[WC] NiZnO2 (Pmmm, no. 47): maximum local spin moment = 1.361 μ_B
[GGA-PBEsol] VMg4O5 (I4/m, no. 87), ferromagnetic alignment: maximum local spin moment = 2.540 μ_B
[AM05] 2H delafossite cuprous chromite, uudd state: maximum local spin moment = 2.795 μ_B, ΔE relative to the FM-initialised state = -1.557 meV per Cr atom; vs observed: CuCrO2 (R-3m): ordered moment = 2.8 μB (for Cr, give or take 0.2, the largest moment of an elliptical helix, at 5 K, by neutron diffraction, on a single crystal)
[HLE17] Mn2PbSeTe2 (P3m1, no. 156) (remark: not the ground state): maximum local spin moment = 4.553 μ_B